Crystal  Symmetry  Functional  Result  measured
LiTaIrAl  F-43m  r2SCAN  me* (DOS) 0.75 m₀; electron effective density of states (Nc) at room temperature 1.6e+19 cm^-3; spacing of the two lowest CBs 1.16 eV; hole effective mass 0.33 m₀; hole DOS mass mdh 1.1 m₀; effective valence band density of states (300 K) 2.7e+19 cm^-3  -
tetragonal TiTa₂Rh₉  P4/mmm  r2SCAN  formation energy per atom -0.66 eV/atom  -
triclinic LaMgN₃  P-1  r2SCAN  unscreened Drude plasma frequency ħω_p 2.56 eV; lowest bare plasma energy over all polarisations 0.65 eV; ħω of the lowest plasmon 1.87 eV; transparency bandwidth above the plasmon resonance 0.25 eV; opaque-surface solar absorptance α_sol 62 %; visible light transmittance of a 10 nm film 77 %  -
rhombohedral Ca₇In₁₀  R-3m  r2SCAN  ⟨V_Bader⟩(Ca) 17.8 Å³; ⟨V_Bader⟩(In) 37.2 Å³  -
monoclinic MnSn₂O₂Br₂  C2/m  r²SCAN+U+rVV10  NN Mn–O separation 2.11 Å; NN Sn–O separation 2.18 Å; NN Mn–Br separation 2.70 Å  -
cubic NbNi₄Ru  F-43m  r2SCAN  Im ε_inter at ħω = 0.5 eV 133; Im ε_inter at ħω = 0.75 eV 94; Im ε_inter at ħω = 1 eV 53; Im ε_inter at ħω = 1.25 eV 43; Im ε_inter at ħω = 1.5 eV 38; Im ε_inter at ħω = 2 eV 33  -
tetragonal Ta₄NiGe  P4/mcc  r2SCAN  Ta 5d projected DOS at the Fermi level (states/eV per Ta atom) 0.78; Ni 3d projected DOS at the Fermi level (states/eV per Ni atom) 0.45; Ge 4s projected DOS at the Fermi level (states/eV per Ge atom) 0.010; Ge 4p projected DOS at the Fermi level (states/eV per Ge atom) 0.034  -
tetragonal ScPdCu  I4mm  r2SCAN  Im ε_inter at ħω = 0.5 eV 21; Im ε_inter at ħω = 0.75 eV 41; Im ε_inter at ħω = 1 eV 43; Im ε_inter at ħω = 1.25 eV 16; Im ε_inter at ħω = 1.5 eV 7.2; Im ε_inter at ħω = 2 eV 6.9  -
KScBr4  C2/c  r²SCAN+rVV10 shifted to the HSE06 gap  n∞ 1.83; optical dielectric constant 3.35; refractive index at 589 nm 1.88; Δn (long-wavelength limit) 0.068; double refraction for 589 nm light 0.083; V-number 22  -
hexagonal Rh₂SbTe₂  P6₃/mmc  r²SCAN+rVV10  DOS(EF) (with SOC) 0.38 per eV per atom  -
tetragonal Ca₄NTe₂  I4/mmm  r²SCAN+rVV10  spectral width of the indefinite-permittivity range 0.02 eV; interband ε2 averaged over 800–2500 nm 6.2  -
monoclinic Sn₃AsSe₂  C2/c  r²SCAN+rVV10  Sn 5s projected DOS at the Fermi level (states/eV per Sn atom) 0.17; Sn 5p projected DOS at the Fermi level (states/eV per Sn atom) 0.19; As 4s projected DOS at the Fermi level (states/eV per As atom) 0.033; As 4p projected DOS at the Fermi level (states/eV per As atom) 0.48; Se 4p projected DOS at the Fermi level (states/eV per Se atom) 0.26  -
triclinic Cs₃Am₂Cl₈  P-1  r²SCAN+rVV10  density of states at the Fermi level 0.57 per eV per atom  -
orthorhombic Sc₂PdS  Cmcm  r2SCAN  optical reflectivity R at 450 nm 38 %; optical reflectivity R at 550 nm 36 %; optical reflectivity R at 633 nm 49 %; optical reflectivity R at 650 nm 48 %  -
monoclinic Rb₂KIrF₆  C2/m  r²SCAN shifted to the HSE06 gap  direct optical absorption onset E_onset at 1 μm⁻¹ 5.03 eV; calculated optical absorption onset relative to Eg 0.25 eV; direct optical absorption onset E_onset at 10 μm⁻¹ 9.09 eV; direct contribution to the absorption coefficient at 589 nm 0.00 per μm; ideal solar cell efficiency η (thickness L = 0.5 μm, direct absorption) 0.0 %  -
Sr2Nb2O7  C2/m  r2SCAN  ⟨V_Bader⟩(Sr) 17.8 Å³; ⟨V_Bader⟩(Nb) 11.2 Å³; ⟨V_Bader⟩(O) 19.6 Å³  -
Sc4FeRh5  P4/mmm  r2SCAN  worst-axis resistivity scaling figure of merit ρ0 × λ 53.5 ×10⁻¹⁶ Ω m²  -
orthorhombic Np₃O₈  Cmmm  r²SCAN+U  calculated minimum direct energy gap 1.48 eV; bandgap calculated with spin–orbit coupling (SOC) 1.09 eV  -
monoclinic C₇H₁₅NO₄  P2₁  r²SCAN+rVV10  electron effective mass along a direction 17° from [100] 22 m₀; effective mass of electrons along the crystallographic b axis 25 m₀; electron effective mass at 17° from the normal to the ab plane 28 m₀  -
Ag2MoO4  Fd-3m  r2SCAN  V/N 14.3 Å^3/atom  volume = 14.45 Å³/atom (298 K, diffraction)
orthorhombic Mg₂Pd₃Ag  Cmmm  r2SCAN  ⟨V_Bader⟩(Mg) 5.6 Å³; ⟨V_Bader⟩(Pd) 22.0 Å³; ⟨V_Bader⟩(Ag) 17.4 Å³  -
tetragonal HfNi₂ZnAl₄  I4/mmm  r2SCAN  number of 5d electrons per hafnium atom in filled states 3.7; band center ε_5d − EF of occupied Hf states -2.09 eV; number of 3d electrons per nickel atom in filled states 9.0; band center ε_3d − EF of occupied Ni states -2.41 eV; number of 3d electrons per zinc atom in filled states 9.9; band center ε_3d − EF of occupied Zn states -7.38 eV  -
C4H8CuO6  P-1  r²SCAN+rVV10  elastic stiffness constant C11 34.4 GPa; elastic stiffness constant C12 14.1 GPa; elastic stiffness constant C13 15.3 GPa; elastic stiffness constant C22 48.2 GPa; elastic stiffness constant C23 12.8 GPa; elastic stiffness constant C33 29.3 GPa  -
GdSn3  Pm-3m  r2SCAN  NN Gd–Sn separation 3.33 Å  -